formula & symmetry & system & functional & remark & result & expt. \\
\hline
Cu$_2$HgGeS$_4$ & Fmm2, #42 & - & HSE06 hybrid DFT & - & volume 20.2 Å³ per atom & Cu2HgGeS4 (I-42m): volume 19.84 Å³/atom (diffraction) \\
Rh$_6$CoPt$_2$ & C2/m, #12 & - & r²SCAN+rVV10 & - & net moment 0.51 μB per atom & - \\
LaRuPbSi & P2$_1$/m, #11 & - & vdW-DF-cx & - & density of states within about 0.4 eV of the Fermi level 0.458 states/eV per atom & - \\
A15 Mo$_3$Ge & - & cobalt dopant on a germanium site, 1/8 substitution & OFR2 & doubtful: it includes the strain energy of another functional's geometry & substitution energy 0.79 eV & - \\
InGa2BAs4 & Cm & (010) surface, 5.9 Å film & r2SCAN meta-GGA & - & ionization potential 5.22 eV & - \\
BeZnTe$_2$ & P3m1, #156 & - & HLE17 & - & hole mass (harmonic mean over directions) 0.389 m_e & - \\
Nb$_3$W$_4$Mo & P4mm, #99 & - & MACE-MPA-0 (machine-learned potential) & - & energy of formation -0.03 eV per atom & - \\
ZrSn$_3$S$_7$Te & P3m1, #156 & neutral vacant tin site (site 1 of 3), supercell size: 36 atoms & HSE06+D3(BJ) & - & density of states within about 0.4 eV of the Fermi level 0.021 states/eV per atom & - \\